First-principles data

formula; symmetry; case; theory; remark; cell volume per atom [Å³/atom]; measured
Pb₅Se₄Te; C2/m, No. 12; uniaxial [001] strain of -0.75%; LDA; -; 27.9; -
beryllium zinc telluride (BeZnTe₂); R3m, No. 160; (0001) in-plane biaxial strain of +1.5%; r²SCAN; -; 26.2; -
Mg₂SeTe; R3̄m, No. 166; at p = 1 GPa; r²SCAN; -; 22.9; -
ZnCa₂PAs; Cmc2₁, No. 36; -; MACE-MPA-0 (machine-learned potential); -; 23.1; -
scandium indium telluride (ScInTe₃); Cmc2₁, No. 36; -; rVV10; -; 33.8; -
lutetium aluminum oxide (LuAlO₃); Imma, No. 74; -; r²SCAN+D3(BJ)-ATM; -; 9.9; -
V; Pm-3n; -; r²SCAN-L; -; 13.6; V (Im-3m): volume = 13.72 Å³/atom (diffraction)
TiN; P-62m; -; GGA-PBEsol; -; 10.3; TiN (Fm-3m): volume = 9.51 Å³/atom (diffraction)
yttrium cobalt boride (YCo₃B₂); P6/mmm, No. 191; at p = 15 GPa; PET-OMat-S (machine-learned potential); -; 10.2; YCo3B2 (P6/mmm) at ambient pressure: volume = 11.18 Å³/atom (diffraction)
manganese hafnium chloride (MnHfCl₆); R3̄, No. 148; -; GGA-PBEsol; -; 23.5; -
Bi₃Ga₃Cd₃SeS₂; Cm, No. 8; -; r²SCAN+rVV10+SOC; -; 28.8; -
tantalum niobium nitride (TaNb₄N₅); Amm2, No. 38; -; MACE-MPA-0 (machine-learned potential); -; 10.9; -
Ca₂Pt₃Rh intermetallic; R3̄m, No. 166; -; HSE06; -; 18.3; -
AgNi₇ intermetallic; P4/mmm, No. 123; -; r²SCAN+rVV10; -; 11.2; -
TiCu2Al; Fm-3m; +1.6% biaxial strain in the (001) plane; HSE06; -; 13.6; unstrained TiCu2Al (Fm-3m): volume = 13.66 Å³/atom (diffraction)
cesium sodium sulfide (CsNaS₂); Imm2, No. 44; -; r²SCAN; -; 37.9; -
TaNb₂Au₆ intermetallic; R3̄m, No. 166; at p = 4 GPa; HSE06; -; 16.8; -
RuAgGaAl; F-43m; -; r²SCAN+D3(BJ)-ATM; -; 14.4; -
Zn₄Cd₂SeS₅; P1, No. 1; -; GGA-PBEsol; -; 21.4; -
BaSbAsO₆; P312, No. 149; at p = 8 GPa; GGA-PBEsol; -; 13.7; -
Al₂In₂PSb₃; P3m1, No. 156; -; PET-MAD-S 1.6 (machine-learned potential); -; 29.7; -
Fe₂Rh₆AlGa₃ intermetallic; I4mm, No. 107; -; GGA-PBEsol; -; 13.2; -
Sn₂Al₂SeS₃; Fmm2, No. 42; -; TM; -; 23.5; -
V₂GeSn; Pmm2, No. 25; -; SOGGA11; -; 20.2; -
CuNbO3; C2/m; -2% biaxial strain in the (001) plane; r²SCAN+rVV10+SOC; -; 12.9; unstrained CuNbO3 (C2/m): volume = 13.54 Å³/atom (diffraction)
Al₂GaBP₄; R3m, No. 160; -; r²SCAN; -; 18.3; -
Bi₃AsSe₃Te₃; R3m, No. 160; -; r²SCAN+D3(BJ); -; 30.1; -
indium aluminum telluride (InAlTe₂); Cm, No. 8; -; GAM; doubtful: it relaxed to a cell whose proportions differ from the given one's by over 8%; 39.2; -
W₂CuPd₃ intermetallic; Pmm2, No. 25; -; r²SCAN+SOC; -; 14.4; -
Zr₂InAl intermetallic; P4/mmm, No. 123; -; MS-B86bl; -; 20.6; -
Zr₄CN₃; I4/mmm, No. 139; -; OFR2; -; 12.2; -
beryllium cadmium oxide (BeCd₂O₃); Imm2, No. 44; -; r²SCAN; -; 12.3; -